Calculated properties

At the SCAN level, rock-salt GeS [Fm-3m] shows a formation enthalpy of -0.21 eV per atom. Experiment gives GeS (orthorhombic, Pnma) a formation enthalpy of -69 kJ/mol. According to MACE-MPA-0 (machine-learned potential), lanthanum indium hydride (LaInH6) [No. 166] (remark: doubtful: the cell is unstable against strain in DFT) has a bulk elastic modulus of 57 GPa. According to DFT-r2SCAN, Cu3Ag3In2 intermetallic [No. 166] ((10-10) biaxial strain, ε∥ = +3%, ε⊥ = 0) (remark: doubtful: the k-mesh, or the interpolation on it, may be too coarse) has a density of electronic states g(E) within roughly 0.2 eV on either side of the Fermi level of 0.311 states/eV per atom. At the DFT-r2SCAN level, Ba2TiSnO6 [Fm-3m] shows a formation enthalpy of -2.94 eV per atom. According to rVV10, C6H12N2O8 [No. 2] (pressurized to 2 GPa) (remark: doubtful) has a hole effective mass mh* harmonically averaged over directions of 4.081 m₀. According to MACE-MPA-0 (machine-learned potential), Nb5Ni [Cmmm] (+1% uniaxial strain along [001]) has a mean atomic volume of 17.0 Å³/atom. Experimentally, unstrained Nb5Ni (Fd-3m) has a volume of 16.44 Å³/atom (diffraction). According to SevenNet-l3i5 (machine-learned potential), molybdenum chromium nitride (Mo3CrN4) [No. 166] has a formation enthalpy of -0.19 eV per atom. At the TM level, Pt3Ag5 intermetallic [No. 65] shows a density of electronic states g(E) within roughly 0.2 eV on either side of the Fermi level of 0.458 states/eV per atom.